First-principles data

| compound | space group | case | functional | remark | result | measured |
|---|---|---|---|---|---|---|
| Au1 I1 Rb2 | No. 123 | - | PBEsol | - | stiffness matrix element C13 7.50 GPa; stiffness matrix element C33 27.35 GPa; stiffness matrix element C44 7.69 GPa; Hill-averaged Poisson ratio 0.248; polycrystalline longitudinal elastic wave velocity v$_l$ 2.175 km/s; isotropic aggregate V$_S$ 1.258 km/s | - |
| Ca1 I4 Sr1 | No. 10 | +2% biaxial strain parallel to (100), zero out-of-plane strain | HSE06+D3 | - | avg. NN distance r$_{NN}$ 3.198 angstrom; shortest I–neighbor distance in the first coordination shell 3.172 angstrom; first-shell I bond distance (max.) 3.307 angstrom | - |
| Hf1 N2 Sc2 | No. 71 | - | r2SCAN | - | volume 13.9 Å³/atom | - |
| Hf1 Se3 Te3 Zr2 | No. 156 | at a pressure of 4.5 GPa | r²SCAN+D3(BJ) | - | DOS within ~0.2 eV of E$_F$ 0.224 states/eV per atom | - |
| Br4 H2 K1 Tl1 | No. 97 | - | B3LYP | - | volume 31.0 Å³/atom | - |
| Al1 In3 P3 Sb1 | No. 160 | shear strain of +2.25% between the [0001] and [11$\bar{2}$0] directions | PBEsol | without LO-TO splitting | maximum zone-center phonon frequency (no LO-TO splitting) 346 cm-1 | - |
| Mg1 S1 Se3 Zn3 | No. 25 | - | r2SCAN | - | lowest optical-branch frequency at the BZ center (negative for an imaginary mode) 60.34 cm-1; ε$_∞$ (isotropic average) 5.567; directionally averaged long-wavelength refractive index 2.360 | - |
| Bi1 Br1 Cl5 Li2 Rb1 | No. 1 | - | LDA | - | computed band gap 3.55 eV | - |
| Ni3 Pt1 | No. 166 | shear strain of +3% between the [1$\bar{1}$00] and [0001] directions | r2SCAN | without LO-TO splitting | maximum zone-center phonon frequency (no LO-TO splitting) 267 cm-1 | - |
| C1 Hf3 N3 Nb1 | No. 221 | - | PET-OMAD-S (machine-learned potential) | - | polycrystalline longitudinal elastic wave velocity v$_l$ 6.159 km/s; isotropic aggregate V$_S$ 3.553 km/s; Debye temperature from elastic wave velocities 522.3 K | - |
| TaVSe5 | P-1 | - | PET-MAD-S 1.6 (machine-learned potential) | - | lowest optical-branch frequency at the BZ center (negative for an imaginary mode) 40.96 cm-1 | - |
| Al3 In1 N4 | No. 156 | at a pressure of 4 GPa | r2SCAN | - | volume 11.4 Å³/atom | - |
| CaNi3ZnAl | P2/m | - | WC | - | DOS within ~0.2 eV of E$_F$ 0.561 states/eV per atom | - |
| Al1 Ga4 P4 Sb1 | No. 44 | under biaxial strain of -2% in the (001) plane | r2SCAN | - | E(ε) − E(0) 7.639 meV per atom; average in-plane stress (tensile positive) -2.873 GPa | - |
| TiAsH | F-43m | - | r2SCAN | doubtful | lowest optical-branch frequency at the BZ center (negative for an imaginary mode) -501.4 cm-1 | - |
| Ag1 Ba2 Pd2 | No. 12 | - | vdW-DF-cx | - | DOS within ~0.4 eV of E$_F$ 0.480 states/eV per atom | - |
| Al3 In2 N5 | No. 160 | under biaxial strain of +1% in the (0001) plane | r2SCAN | - | E(ε) − E(0) 2.841 meV per atom; average in-plane stress (tensile positive) 3.615 GPa | - |
| monoclinic nickel diphosphide | - | - | PET-OMAD-S (machine-learned potential) | - | polycrystalline shear modulus in the Voigt-Reuss-Hill approximation 64.86 GPa; isotropic Young's modulus in the Voigt–Reuss–Hill (VRH) scheme 165.2 GPa; Hill-averaged Poisson ratio 0.274; polycrystalline longitudinal elastic wave velocity v$_l$ 6.686 km/s; isotropic aggregate V$_S$ 3.733 km/s; Debye temperature from elastic wave velocities 509.2 K | - |
| Cu1 Y1 | No. 194 | - | HSE06 | - | E$_f$ -0.08 eV atom⁻¹ | Cu1 Y1 (Pm-3m): formation enthalpy -39 kJ/mol |
| I4 Rb2 Se1 | No. 139 | - | HSE06 | - | stiffness matrix element C13 3.98 GPa; stiffness matrix element C33 12.62 GPa; stiffness matrix element C44 3.53 GPa; Hill-averaged Poisson ratio 0.264; polycrystalline longitudinal elastic wave velocity v$_l$ 1.853 km/s; isotropic aggregate V$_S$ 1.050 km/s | - |
| Pr2AlNiO6 | R-3 | - | PBEsol | - | maximum local spin moment 1.591 μB | - |
| Cu1 Ru1 V1 Zn1 | No. 216 | - | HSE06 | - | net magnetization 0.47 Bohr magnetons per atom | - |
| Sc3AgGa2 | P4/mmm | - | optB88-vdW | doubtful: it includes the strain energy of another functional's geometry | E$_f$ -0.52 eV atom⁻¹ | - |
| Pb4Hg2Se2TeS3 | C2 | - | HSE06 | - | computed band gap 0.88 eV | - |